Task: estimate the rev-vdW-DF2 result for Mo4SnS6Se4 [P3m1] (at 0.5 GPa).
Answer: theoretical band gap 0.00 eV

Task: estimate the HSE06 result for MgCdGe2As4 [C2] (I-4 order).
Answer: theoretical band gap 1.03 eV

Task: estimate the PBEsol0 result for ordered W0.5Mo0.5S2 [No. 187].
Answer: theoretical band gap 2.01 eV
In experiments on W0.5Mo0.5S2 (alloy, P63/mmc), the band gap is 1.4 eV (photoluminescence at ambient conditions).

Task: estimate the HSE06+D3(BJ) result for C16H11ClO [No. 1] ((001) in-plane biaxial strain of +0.5%).
Answer: theoretical band gap 3.06 eV